Simulation summary

Task: estimate the GGA-PBEsol result for Fe$_{Co}$ in Co$_{2}$Al$_{3}$ (space group C2/m) (x_Fe = 16.7%).
Answer: density of states within about 0.4 eV of the Fermi level 0.583 states/eV per atom

Task: estimate the r2SCAN meta-GGA result for silver indium selenide (space group P4/nmm).
Answer: density of states within about 0.2 eV of the Fermi level 0.269 states/eV per atom

Task: estimate the HSEsol result for the InGa$_{2}$As$_{3}$ (100) surface (space group Imm2) (4.1 Å slab).
Answer: ionization potential 5.62 eV

Task: estimate the r2SCAN meta-GGA result for a (001)-oriented film of indium (approx. thickness 11 Å, Cu instead of the outermost In) (remark: doubtful: the k-mesh, or the interpolation on it, may be too coarse).
Answer: density of states within about 0.2 eV of the Fermi level 0.360 states/eV per atom

Task: estimate the GGA-PBEsol result for the Ag$_{2}$GeS$_{3}$ (010) surface (space group Cmc2$_{1}$) (3.5 Å slab).
Answer: ionization potential 5.35 eV

Task: estimate the GGA-PBEsol result for Co$_{Ru}$ (6-fold site) in tetragonal ruthenium sesquisilicide (x_Co = 6.25%).
Answer: lattice constant a 5.539 Å, lattice constant c 8.807 Å, mean distance from the doped site to its 6 nearest neighbours 2.359 Å and change in volume per atom -0.868 %

Experimentally, Mg2Ge (Fm-3m) has a shear modulus of 46.9 GPa (single crystal, isotropic average of measured single-crystal elastic constants), a C11 of 117.9 GPa, a C12 of 23 GPa (single crystal, 298 K, adiabatic) and a C44 of 46.5 GPa.
Task: estimate the WC result for antifluorite magnesium germanide (space group Fm-3m).
Answer: shear modulus (Hill average) 45.78 GPa, Young's modulus (Hill average) 107.6 GPa, elastic constant C11 118.7 GPa, elastic constant C12 23.41 GPa, elastic constant C44 44.57 GPa and Poisson's ratio (Hill average) 0.175

Task: estimate the HSEsol result for a neutral H vacancy in Rb3KH2F2 (space group I4/mmm) (32-atom cell).
Answer: computed widest gap near the Fermi level 2.471 eV, computed gap between filled and empty levels 1.180 eV, net spin moment of the cell 1 μB and largest spin moment on one atom 0.018 μB

Q: What does GGA-PBE give for Si3C2Ge (space group C2)?
A: The lattice constant a is 10.73 Å, the lattice constant b is 4.771 Å, the lattice constant c is 6.796 Å, the density is 3.650 g/cm³, the mean distance to the nearest neighbour is 2.001 Å and the β of the conventional cell is 108.8 °.

Task: estimate the vdW-DF-cx result for a two-dimensional (2D) nanosheet of zinc chloride (space group P4$_{2}$/nmc) (3 ML).
Answer: electron affinity 3.64 eV

Q: What does GFN1-xTB (tight binding) give for a neutral Nb vacancy in a sheet of NbSe2 (under +2.4% of biaxial strain in its plane, 36-atom cell)?
A: The density of states within about 0.4 eV of the Fermi level is 0.939 states/eV per atom.

Q: What does PW91 give for neutral F$_{i}$ in alpha-cesium chloride (space group Pm-3m) (supercell of 32 atoms)?
A: The net spin moment of the cell is 1 μB and the largest spin moment on one atom is 0.340 μB.

Task: estimate the r2SCAN+rVV10 result for HfZr$_{7}$C$_{5}$N$_{3}$ (space group Cm).
Answer: density of states within about 0.4 eV of the Fermi level 0.212 states/eV per atom

Q: What does GGA-PBEsol give for Sb$_{Ge}$ in ordered Ge$_{1.5}$Si$_{1.5}$N$_{4}$ (space group P31c) (1 out of 6)?
A: The substitution energy is 3.80 eV.

Task: estimate the GGA-PBE result for O$_{N}$ (next to 3 Hf, 2 Ti and 1 Zr) in Hf$_{2}$ZrTiN$_{4}$ (space group P2/m) (x_O = 12.5%).
Answer: density of states within about 0.4 eV of the Fermi level 0.336 states/eV per atom

Q: What does GGA-PBE give for the MnFeGe$_{4}$ (100) surface (space group I422) (5.9 Å slab)?
A: The magnetic moment is 0.62 μB/atom.

Task: estimate the r2SCAN meta-GGA result for Sc5AlIn2N8 (space group P2) (remark: doubtful: it includes the strain energy of another functional's geometry).
Answer: energy of mixing from Sc5Al3N8 and Sc5In3N8 in the Cmm2 structure 17.11 meV/atom

Task: estimate the GGA-PBE result for neutral Cu$_{i}$ in ordered Sn$_{0.2}$Si$_{0.8}$C (space group R3m) (vs. pure elements, 30 atoms/cell).
Answer: formation energy 5.18 eV

Task: estimate the PET-OMAD-S (machine-learned potential) result for the MgHg$_{2}$STe$_{2}$ (11-20) surface (space group P3m1) (6.7 Å slab).
Answer: surface energy 0.21 J/m2

In the lab, bulk GaSb (zinc blende, F-43m) shows a band gap of 0.73 eV (300 K, direct).
Q: What does DFT-LDA give for the gallium antimonide (110) surface (17.6 Å slab)?
A: The computed band gap is 0.33 eV.

Q: What does SevenNet-0 (machine-learned potential) give for Mo$_{3}$Re (space group Pm-3n)?
A: The formation energy is -0.10 eV/atom.

Q: What does PET-MAD-S 1.6 (machine-learned potential) give for neutral V$_{Ba}$ (next to 4 Al, 8 Ba and 3 Sb) in Ba$_{2}$AlSb (space group Amm2) (vs. pure elements, 32 atoms/cell)?
A: The formation energy is 2.21 eV.

Q: What does GGA-PBEsol give for the (110) surface of CuAl3 (space group P4/mmm) (5.9 Å film)?
A: The work function is 4.55 eV.

Q: What does rVV10 give for neutral H$_{i}$ in PtPdSe$_{4}$ (space group P2/m) (vs. pure elements, 24 atoms/cell)?
A: The formation energy is 0.73 eV.

Q: What does PBE+D3(BJ) give for neutral V$_{Sr}$ (7-fold site) in Sr$_{3}$GaP$_{3}$ (space group Cmce) (supercell of 28 atoms) (remark: doubtful: the moment doesn't fit the electron count, so bands are partly filled on this k-mesh)?
A: The net spin moment of the cell is 1 μB and the largest spin moment on one atom is 0.054 μB.

Q: What does GGA-PBEsol give for neutral H$_{i}$ in NbSiC$_{2}$ (space group P6$_{3}$mc) (vs. pure elements, 32 atoms/cell) (remark: doubtful: it includes the strain energy of another functional's geometry)?
A: The formation energy is -0.44 eV.

Q: What does PET-OMAD-S (machine-learned potential) give for ordered W$_{0.5}$Mo$_{0.5}$Si$_{2}$ (space group Cmmm)?
A: The formation energy is -0.52 eV/atom.

Q: What does GGA-PBEsol give for cubic antiperovskite Ba$_{3}$NBi?
A: The lattice constant a is 5.513 Å, the density is 6.291 g/cm³, the mean distance to the nearest neighbour is 2.985 Å and the mean distance from Ba to its 2 nearest neighbours is 2.757 Å.

Q: What does r2SCAN meta-GGA give for neutral Mg$_{Ti}$ in normal spinel magnesium orthotitanate (vs. pure elements, 28 atoms/cell) (remark: doubtful: it includes the strain energy of another functional's geometry)?
A: The formation energy is 7.36 eV.

Q: What does DFT-LDA give for a sheet of HfSnS2Se2 (space group Pm) (1 layer)?
A: The cleavage energy is 0.19 J/m2.

Q: What does GGA-PBEsol give for CoCu$_{4}$ (space group C2/m)?
A: The lattice constant a is 8.337 Å, the lattice constant b is 2.472 Å, the lattice constant c is 6.167 Å, the density is 9.335 g/cm³, the mean distance to the nearest neighbour is 2.472 Å and the β of the conventional cell is 118.8 °.

Task: estimate the PET-OMat-S (machine-learned potential) result for Ru$_{7}$Au (space group C2/m) (short dopant–dopant distance).
Answer: interaction energy of the pair (negative for attraction) -0.303 eV